DFT results

1. ZrVAs2Cl2, sheet: AM05 average DOS within approximately ±0.2 eV of the Fermi level 0.667 states/eV per atom
2. Pd$_{3}$Pt$_{5}$Si$_{8}$ (space group Pm, monoclinic), -1% axial strain in the [001] direction: PBEsol mean atomic volume 14.7 Å³/atom
3. beta-Si$_{3}$N$_{4}$, relaxed from P63: PW91 mean atomic volume 10.7 Å³/atom; vs experiment: volume = 10.39 Å³/atom (200 K, diffraction)
4. CuBaSF (space group P4/nmm, tetragonal): MACE-MPA-0 (machine-learned potential) mean atomic volume 19.8 Å³/atom
5. Ge$_{2}$ZrHfO$_{6}$ (space group Pmm2, orthorhombic): PBEsol CBM effective mass 0.55 m0
6. S (space group P3$_{1}$21, trigonal): PBEsol compression modulus 12 GPa; vs experiment: S (orthorhombic, Fddd): bulk modulus = 7.7 GPa
7. KBrF6 (space group R-3): PBEsol (remark: without LO-TO splitting) ω$_{max}$(Γ) 557 cm-1; vs experiment: highest zone-centre phonon = 566 cm⁻¹ (powder, Raman spectroscopy at room temperature)
8. InN, P = 4.5 GPa: PBEsol mean atomic volume 15.0 Å³/atom; vs experiment: InN (P63mc) at ambient pressure: volume = 15.39 Å³/atom (diffraction)
9. MgPtO2 (space group R-3m), +1% uniaxial strain along [11-20]: PBE mean atomic volume 11.7 Å³/atom
10. lonsdaleite (C) (space group P6$_{3}$/mmc, hexagonal): HSE06@PBE computed bandgap 4.42 eV; vs experiment: C (diamond, Fd-3m): band gap = 5.45 eV (undoped)
11. LaGaAs (space group I-4m2), -3% biaxial strain in the (100) plane, other dimensions held: PBE+D3(BJ) average DOS within approximately ±0.2 eV of the Fermi level 0.270 states/eV per atom, strain energy per atom 23.00 meV/atom, direction-averaged in-plane stress σ$_{ip}$ (positive for tension) -5.734 GPa
12. Pb$_{2}$LiRbCl$_{6}$ (space group P4/mmm, tetragonal), P = 3 GPa: PBEsol computed bandgap 1.73 eV
13. GeSSe (space group P3m1, trigonal): PBE+D3(BJ) C$_{12}$ 44.46 GPa, C$_{33}$ 33.18 GPa, C$_{44}$ 10.80 GPa
14. SiS$_{2}$, 2D sheet, cell parameters taken from GeS$_{2}$: PBE+SOC E$_{vac}$ − E$_{CBM}$ 4.11 eV
15. K4ZnAsP (space group R3m, no. 160), -1.5% uniaxial strain parallel to [11-20]: PBEsol strain energy per atom 0.716 meV/atom, applied uniaxial stress (σ > 0 for tension) -0.414 GPa
16. NiIrRu (space group I4mm, tetragonal), cell parameters taken from RuCoNi: LAK average DOS within approximately ±0.2 eV of the Fermi level 1.010 states/eV per atom, average band velocity magnitude at E$_{F}$ 4.725 10⁵ m/s